{"formula": "MgPtNiIn", "sg": "F-43m, cubic", "xc": "PBEsol", "density of states within about 0.2 eV of the Fermi energy [states/eV per atom]": 0.510, "Fermi-surface average of v_F [10⁵ m/s]": 6.689}
{"formula": "Pd3Ni2", "sg": "C2/c, monoclinic", "case": "AFM, alternating (001) planes", "xc": "PBEsol", "density of states within about 0.2 eV of the Fermi energy [states/eV per atom]": 2.205, "highest spin magnetic moment among all atomic sites [μB]": 0.655, "total energy relative to the FM-initialised calculation [meV per Ni atom]": 70.36}
{"formula": "V2Co", "sg": "I4/mcm, tetragonal", "xc": "HSE06", "density of states within about 0.2 eV of the Fermi energy [states/eV per atom]": 0.697, "arithmetic mean of the Voigt and Reuss shear moduli [GPa]": 51.75, "aggregate Young's modulus Y (VRH) [GPa]": 144.7, "elastic stiffness constant C11 [GPa]": 338.1, "elastic stiffness constant C12 [GPa]": 231.6, "elastic stiffness constant C13 [GPa]": 142.1}
{"formula": "ordered Al0.5Ga0.5", "sg": "Cmcm, orthorhombic", "case": "lattice parameters set to AlSb values", "xc": "SG4", "remark": "doubtful", "density of states within about 0.2 eV of the Fermi energy [states/eV per atom]": 0.660, "Fermi-surface average of v_F [10⁵ m/s]": 8.695}
{"formula": "IrCo5Ag2", "sg": "Amm2", "case": "-0.5% uniaxial strain along [001]", "xc": "PBEsol", "density of states within about 0.2 eV of the Fermi energy [states/eV per atom]": 1.164, "spin polarization near E_F [%]": -65.43, "highest spin magnetic moment among all atomic sites [μB]": 1.854, "strain-induced change in total energy [meV atom⁻¹]": 0.099, "tension-positive uniaxial stress [GPa]": -0.662}
{"formula": "SrCu6As2", "sg": "P4/mmm", "xc": "PBEsol", "density of states within about 0.2 eV of the Fermi energy [states/eV per atom]": 0.308}
{"formula": "LiMgPtSb", "sg": "F-43m", "xc": "WC", "density of states within about 0.2 eV of the Fermi energy [states/eV per atom]": 0.127}
{"formula": "TaW2", "sg": "Fd-3m, cubic", "xc": "rev-vdW-DF2+SOC", "density of states within about 0.2 eV of the Fermi energy [states/eV per atom]": 0.946}
{"formula": "Ba5AuZn4", "sg": "P4/mmm", "case": "-0.75% uniaxial strain along [100]", "xc": "r²SCAN+rVV10+SOC", "density of states within about 0.2 eV of the Fermi energy [states/eV per atom]": 0.841}
{"formula": "L12 FePt3", "case": "ε = +1.6% along [111], all other strain components zero", "xc": "PBEsol", "remark": "not the ground state", "density of states within about 0.2 eV of the Fermi energy [states/eV per atom]": 1.192, "Fermi-surface average of v_F [10⁵ m/s]": 3.013, "spin polarization near E_F [%]": -42.99, "highest spin magnetic moment among all atomic sites [μB]": 3.220, "strain-induced change in total energy [meV atom⁻¹]": 4.488, "tension-positive uniaxial stress [GPa]": 6.292, "experimental value": "unstrained FePt3 (Cu3Au type, Pm-3m): ordered moment = 3.3 μB (for Fe, atomically ordered, neutron diffraction)"}
{"formula": "Ni4SnSb", "sg": "P4mm", "case": "+4.5% shear strain between [001] and [110]", "xc": "PBEsol", "density of states within about 0.2 eV of the Fermi energy [states/eV per atom]": 0.689, "strain-induced change in total energy [meV atom⁻¹]": 4.149, "stress in shear [GPa]": 2.022}
{"formula": "L10 CoPt", "case": "under biaxial strain of +4.5% in the (001) plane, other dimensions fixed", "xc": "PBEsol", "density of states within about 0.2 eV of the Fermi energy [states/eV per atom]": 1.349, "Fermi-surface average of v_F [10⁵ m/s]": 3.256, "spin polarization near E_F [%]": -71.70, "highest spin magnetic moment among all atomic sites [μB]": 1.975, "μ_orb of the most magnetic element [μB]": 0.107, "strain-induced change in total energy [meV atom⁻¹]": 82.34, "experimental value": "CoPt (P4/mmm): ordered moment = 1.7 μB (for Co, on a powder)"}
{"formula": "PtCo2NiGe4", "sg": "Pm, monoclinic", "xc": "PBEsol", "density of states within about 0.2 eV of the Fermi energy [states/eV per atom]": 0.327}
{"formula": "Cr3Ni", "sg": "Cmmm, orthorhombic", "xc": "PBEsol", "density of states within about 0.2 eV of the Fermi energy [states/eV per atom]": 0.961, "Fermi-surface average of v_F [10⁵ m/s]": 3.203, "arithmetic mean of the Voigt and Reuss shear moduli [GPa]": 98.06, "aggregate Young's modulus Y (VRH) [GPa]": 262.5, "isotropic Poisson ratio (VRH)": 0.339, "aggregate compressional wave velocity V_P [km s⁻¹]": 7.021}
{"formula": "In2AgAu3Sn3", "sg": "P3m1, trigonal", "xc": "WC", "remark": "doubtful", "density of states within about 0.2 eV of the Fermi energy [states/eV per atom]": 0.305}
{"formula": "Sc5Ag4Sn", "sg": "P4/mmm, tetragonal", "xc": "r²SCAN", "density of states within about 0.2 eV of the Fermi energy [states/eV per atom]": 0.781}